HSE06 hybrid DFT gives C2 N1 Nb1 Ti2 (space group P3m1) an average DOS within approximately ±0.2 eV of the Fermi level of 0.254 states/eV per atom. LDA (VWN) predicts that Nb1 Pt1 Ta1 (space group Fmmm) has an average DOS within approximately ±0.2 eV of the Fermi level of 0.872 states/eV per atom. DFT (PBEsol) predicts that Ag1 Al5 (space group Pmmm) has an average DOS within approximately ±0.2 eV of the Fermi level of 0.371 states/eV per atom, a GH of 24.78 GPa, a modulus of elasticity (Hill average) of 67.97 GPa, a ν_VRH of 0.371, a speed of sound (longitudinal, polycrystalline) of 5.420 km/s and a polycrystalline transverse sound velocity of 2.450 km/s. HSE06 hybrid DFT predicts that CrB-type niobium monoboride (space group Cmcm) (+0.8% biaxial strain in the (001) plane) has an average DOS within approximately ±0.2 eV of the Fermi level of 0.211 states/eV per atom, an avg. Fermi velocity vF of 6.466 10⁵ m/s, an E_strain of 2.796 meV/atom and an average in-plane stress (σxx + σyy)/2 (tensile > 0) of 4.809 GPa. optB88-vdW predicts that Ag3 Ta1 (space group P-6m2) has an average DOS within approximately ±0.2 eV of the Fermi level of 0.474 states/eV per atom and an avg. Fermi velocity vF of 6.434 10⁵ m/s. WC+SOC gives Ag3 Ga1 (space group Pm-3m) (+1.6% biaxial strain in the (111) plane, other dimensions held) an average DOS within approximately ±0.2 eV of the Fermi level of 0.331 states/eV per atom and an avg. Fermi velocity vF of 10.90 10⁵ m/s. DFT (PBEsol) gives Mn3Pb (space group Cmcm) an average DOS within approximately ±0.2 eV of the Fermi level of 1.321 states/eV per atom, a DOS spin polarization near EF of 34.83 %, a GH of 60.18 GPa, a modulus of elasticity (Hill average) of 155.9 GPa, a largest local magnetic moment (spin contribution) of 1.657 μ_B and a ν_VRH of 0.295. r2SCAN meta-GGA gives Hf2 O1 Ti2 (space group P4/mmm) (+2% uniaxial strain along [110], other dimensions held) an average DOS within approximately ±0.2 eV of the Fermi level of 0.711 states/eV per atom, an E_strain of 5.233 meV/atom and a uniaxial stress (tension positive) of 5.112 GPa. OFR2 gives C2 Ge1 Si7 (space group R3m) (-1% biaxial strain in the (0001) plane) an average DOS within approximately ±0.2 eV of the Fermi level of 0.087 states/eV per atom, an E_strain of 2.654 meV/atom and an average in-plane stress (σxx + σyy)/2 (tensile > 0) of -2.170 GPa. HSE06 hybrid DFT predicts that Al3 V2 (space group C2/m) has an average DOS within approximately ±0.2 eV of the Fermi level of 0.223 states/eV per atom, a GH of 99.75 GPa, a modulus of elasticity (Hill average) of 242.1 GPa, a ν_VRH of 0.214, a speed of sound (longitudinal, polycrystalline) of 8.017 km/s and a polycrystalline transverse sound velocity of 4.838 km/s. r²SCAN+rVV10 gives HfTe2 (hafnium ditelluride) (space group P63mc) an average DOS within approximately ±0.2 eV of the Fermi level of 0.195 states/eV per atom. r²SCAN+SOC gives Ca1 Cu2 Pb2 Sc1 (space group P-3m1) (+1.5% biaxial strain in the (0001) plane, other dimensions held) an average DOS within approximately ±0.2 eV of the Fermi level of 0.404 states/eV per atom and an average in-plane stress (σxx + σyy)/2 (tensile > 0) of 2.446 GPa. r²SCAN+rVV10 gives L12 CoPt3 (+3% biaxial strain in the (001) plane) (remark: doubtful: the run may have ended in a false, metastable or unconverged electronic or spin state) an average DOS within approximately ±0.2 eV of the Fermi level of 1.151 states/eV per atom, an avg. Fermi velocity vF of 3.255 10⁵ m/s, a DOS spin polarization near EF of -46.76 % and a largest local magnetic moment (spin contribution) of 2.302 μ_B. Experiment gives unstrained CoPt3 (Pm-3m) an ordered moment of 1.64 μB (for Co, polarized neutron diffraction). DFT (PBEsol) gives C6 Y1 (space group R-3m) (on the lattice of CaC6) an average DOS within approximately ±0.2 eV of the Fermi level of 0.229 states/eV per atom. WC gives Cu2In3 (space group P-3m1) (on the lattice of Pd2In3) an average DOS within approximately ±0.2 eV of the Fermi level of 0.413 states/eV per atom. r2SCAN meta-GGA predicts that Cu2 Si1 (space group P-62m) (on the lattice of Pd2Si) has an average DOS within approximately ±0.2 eV of the Fermi level of 0.405 states/eV per atom. HSE06 hybrid DFT predicts that Au1 Pt5 (space group P4/mmm) (+2.4% biaxial strain in the (001) plane) has an average DOS within approximately ±0.2 eV of the Fermi level of 0.817 states/eV per atom and an average in-plane stress (σxx + σyy)/2 (tensile > 0) of -1.255 GPa. r²SCAN+rVV10 predicts that S6 Sn1 Ta1 V1 (space group P3m1) has an average DOS within approximately ±0.2 eV of the Fermi level of 0.357 states/eV per atom, a DOS spin polarization near EF of 47.35 % and a largest local magnetic moment (spin contribution) of 1.281 μ_B. optB88-vdW predicts that CaAg3Ga (space group I4mm) (on the lattice of SrAg3Ga) has an average DOS within approximately ±0.2 eV of the Fermi level of 0.448 states/eV per atom. HSE06 hybrid DFT predicts that Ba1 Ge1 Mg1 (space group P4/nmm) has an average DOS within approximately ±0.2 eV of the Fermi level of 0.074 states/eV per atom. DFT (PBEsol) gives Mo2 Ni1 Rh1 (space group P4/mmm) an average DOS within approximately ±0.2 eV of the Fermi level of 0.841 states/eV per atom, an avg. Fermi velocity vF of 3.588 10⁵ m/s, a GH of 125.9 GPa, a modulus of elasticity (Hill average) of 328.2 GPa, an elastic modulus C11 of 365.2 GPa and an elastic modulus C12 of 256.6 GPa. PBEsol+SOC gives Al1 Ca1 Fe3 Zn1 (space group P2/m) an average DOS within approximately ±0.2 eV of the Fermi level of 0.921 states/eV per atom, a largest local magnetic moment (spin contribution) of 2.199 μ_B and a largest orbital moment magnitude on any atom of 0.070 μ_B. HSE12 predicts that TiAuZn2 (space group F-43m) (on the lattice of TiPdZn2) has an average DOS within approximately ±0.2 eV of the Fermi level of 0.343 states/eV per atom and an avg. Fermi velocity vF of 5.874 10⁵ m/s. AM05 gives Ge1 Pt1 Sn1 (space group F-43m) an average DOS within approximately ±0.2 eV of the Fermi level of 0.372 states/eV per atom, an avg. Fermi velocity vF of 8.289 10⁵ m/s, a GH of 20.47 GPa, a modulus of elasticity (Hill average) of 58.09 GPa, an elastic modulus C11 of 154.3 GPa and an elastic modulus C12 of 101.1 GPa. HSE06 hybrid DFT predicts that Cu2 Ga2 Sc1 Y1 (space group P-3m1) has an average DOS within approximately ±0.2 eV of the Fermi level of 0.315 states/eV per atom. OFR2 predicts that Al1 S2 Sn1 (space group R-3m) has an average DOS within approximately ±0.2 eV of the Fermi level of 0.175 states/eV per atom and an avg. Fermi velocity vF of 8.720 10⁵ m/s. DFT (PBEsol) gives Ir2 Pd1 Ti3 (space group P4/mmm) an average DOS within approximately ±0.2 eV of the Fermi level of 1.097 states/eV per atom, a GH of 74.11 GPa, a modulus of elasticity (Hill average) of 199.6 GPa, an elastic modulus C11 of 327.8 GPa, an elastic modulus C12 of 149.0 GPa and an elastic modulus C13 of 172.2 GPa. HSE06 hybrid DFT gives Cu2 Hg1 O3 (space group R-3m) an average DOS within approximately ±0.2 eV of the Fermi level of 0.513 states/eV per atom. TM gives HfRuCuSi2 (space group I-4m2) (+2.25% biaxial strain in the (001) plane, other dimensions held) an average DOS within approximately ±0.2 eV of the Fermi level of 0.673 states/eV per atom, an E_strain of 17.16 meV/atom and an average in-plane stress (σxx + σyy)/2 (tensile > 0) of 8.471 GPa. DFT (PBEsol) gives Ba3 Si5 (space group P-62m) (on the lattice of Sr3Si5) an average DOS within approximately ±0.2 eV of the Fermi level of 0.351 states/eV per atom. OFR2 predicts that Ti2NbPd (space group Fm-3m) has an average DOS within approximately ±0.2 eV of the Fermi level of 1.092 states/eV per atom and an avg. Fermi velocity vF of 2.700 10⁵ m/s. WC predicts that Mg2AuIn (space group Cmmm) has an average DOS within approximately ±0.2 eV of the Fermi level of 0.287 states/eV per atom and an avg. Fermi velocity vF of 10.62 10⁵ m/s.